* InNiNd in P-62m: r2SCAN atomic volume 21 Å^3/atom
* α-GaAgO2: HSE06+D3 atomic volume 12 Å^3/atom; vs lab value: GaAgO2 (Pna21): volume = 13.59 Å³/atom (293 K, diffraction)
* HfNiLa2O6 in P21/c: r2SCAN atomic volume 13 Å^3/atom
* LiRh3Ga2 in Cmmm: r2SCAN atomic volume 13 Å^3/atom
* Be7Zn7CuTlS16 in Cm: r2SCAN atomic volume 18 Å^3/atom
* SnCdP8O22 in P-1: r2SCAN atomic volume 14 Å^3/atom
* Sn2Nb3B4 in Immm: r2SCAN atomic volume 14 Å^3/atom
* Al7BN8 in Cm: r2SCAN atomic volume 10 Å^3/atom
* Pt5Te7 in P3m1: r2SCAN+D4 atomic volume 24 Å^3/atom
* Ti13P2S27 in R3: HSE06+D3 atomic volume 20 Å^3/atom
* Nb10O23 in C2/m: r2SCAN atomic volume 14 Å^3/atom
* ZrO in C2/m: r2SCAN atomic volume 14 Å^3/atom; vs lab value: ZrO (Fm-3m): volume = 12.33 Å³/atom (diffraction)
* In4ScLuO4 in R-3m: r2SCAN atomic volume 18 Å^3/atom
* NiAs-type MgTe in P63/mmc: SCAN atomic volume 26 Å^3/atom; vs lab value: MgTe (P63mc): volume = 33.00 Å³/atom (diffraction)
* Li2PtO3 in C2/m: HSE06 atomic volume 9 Å^3/atom
* M'-type TaGdO4: r2SCAN atomic volume 13 Å^3/atom; vs lab value: volume = 12.61 Å³/atom (diffraction)
* CdGe15F32 in P1: r2SCAN+D4 atomic volume 16 Å^3/atom
* Cu4NaK3Se4 in P4mm: optB86b-vdW atomic volume 22 Å^3/atom
* Cu9O10 in P-1: r2SCAN+U+rVV10 atomic volume 10 Å^3/atom
* Zr7As8 in Fm-3m: r2SCAN+rVV10 atomic volume 21 Å^3/atom
* CsHfW2Si6N12 in P-62m: r2SCAN atomic volume 13 Å^3/atom
* TaNa3Se4 in P-421c: r2SCAN+rVV10 atomic volume 25 Å^3/atom
* Be3SiPS2Cl3 in C222: r2SCAN+rVV10 atomic volume 18 Å^3/atom
* Be2CaSrO4 in I-4: r2SCAN+rVV10 atomic volume 11 Å^3/atom